VTaC₂ (110) (P4/mmm, no. 123), 6.5 Å film by PBEsol -> γ_surf 1.67 J m⁻²
TaMoSe₄, two-dimensional crystal by r2SCAN -> work function φ 5.59 eV
BaCaSi4 (C2221) by PBEsol -> cell length a 9.104 Å, lattice parameter b 9.298 Å, cell length c 6.523 Å, theoretical density 3.486 g/cc, mean distance to the closest neighbouring atom 2.641 Å, minimum atomic pair distance r_min 2.353 Å
Ga₁₀P₈SbAs (Pm, no. 6) by PBE -> theoretical density 4.312 g/cc, mean distance to the closest neighbouring atom 2.398 Å, cell length a 6.856 Å, lattice parameter b 3.963 Å, cell length c 16.34 Å, β (conventional cell) 98.00 deg
GaAl₅N₆ (P3m1, no. 156), neutral Oᵢ, 48-atom cell by LDA -> calculated widest band gap in the vicinity of the Fermi level 3.651 eV, calculated E_gap (HOMO-LUMO) 3.651 eV
NiFe (P6̄m2, no. 187) by PBE -> magnetic moment per atom 1.58 μ_B/atom; vs lab value: Fe0.5Ni0.5 (alloy, Fm-3m): saturation moment per atom = 1.69 μB (experimental value quoted from Swartzendruber et al.)
Al₄PAs₂Sb (R3m, no. 160), Si_Sb, 1 in 4 by PBE (remark: doubtful: it includes the strain energy of another functional's geometry) -> ΔE_sub 0.53 eV
CaHCl (112̄0) (P6₃/mmc, no. 194), 5.8 Å film by PBE -> film thickness (nucleus to nucleus) 4.100 Å, minimum atomic pair distance r_min 2.105 Å
HfTiC₂ (R3̄m, no. 166) by PBE -> N(E) within ~0.2 eV of E_F 0.149 states/eV per atom
spinel MgRh2O4 (Fd-3m), neutral O vacancy, 28-atom cell, from the pure elements by LDA (remark: doubtful: it includes the strain energy of another functional's geometry) -> E_form 3.79 eV
Sn₂GeSiO₈ (Cmm2, no. 35) by PBE0@PBE -> calculated widest band gap in the vicinity of the Fermi level 4.058 eV, calculated E_gap (HOMO-LUMO) 4.058 eV
CdCl₂ (R3̄m, no. 166) by PBE+D3(BJ) -> average volume per atom 25.2 Å3/atom; vs lab value: volume = 24.94 Å³/atom (diffraction)